DFT results

We ran AM05 on orthorhombic Nb-Pt compound Nb2Pt3 in #71 and found that its formation energy from the elements is -0.66 eV atom⁻¹.
We ran r2SCAN on monoclinic lithium iridium oxide Li4IrO4 in #12 (remark: not the ground state) and found that its d_avg (Li site to first-shell neighbours) is 2.166 angstrom.
When monoclinic La6Sb2BiAs3 in #5 is calculated with r2SCAN, the V/N is 32.8 Å³ per atom.
We ran PBEsol on tetragonal zinc titanium nitride ZnTiN2 in #122 and found that its conduction-band effective mass is 0.70 mₑ.
When orthorhombic barium silver aluminum sulfide BaAg2AlS4 in #23 is calculated with PET-OMAD-S (machine-learned potential), the B_0 is 56 GPa.
We ran SCAN+rVV10 on trigonal In2GaPBi2 in #156 and found that its computed bandgap energy is 0.00 eV.
When Ba2CdBi2 in Cmc21 is calculated with r2SCAN, the computed bandgap energy is 0.33 eV.
When tetragonal Ge13C in #119 (+2% biaxial strain parallel to (001)) is calculated with PET-OMAD-S (machine-learned potential) (remark: without LO-TO splitting), the maximum zone-center phonon frequency (no LO-TO splitting) is 444 cm^-1.
We ran evGW0@r2SCAN on orthorhombic rubidium barium tantalum oxide RbBa2TaO5 in #71 and found that its computed bandgap energy is 4.80 eV.
We ran HSE06 on tetragonal calcium ruthenium iridium silicide CaRuIrSi2 in #119 and found that its DOS within ~0.2 eV of E_F is 0.366 states/eV per atom.
We ran rVV10 on hexagonal molybdenum tungsten selenide MoWSe4 in #187 and found that its computed bandgap energy is 0.83 eV. Experiment gives Mo0.5W0.5Se2 (monolayer, P63/mmc) an optical gap of 1.63 eV (monolayer, 12 K, photoluminescence).
When tetragonal scandium nickel silicide ScNi2Si2 in #139 is calculated with r2SCAN, the lowest zone-centre optic mode frequency (negative when imaginary) is 174.9 cm^-1.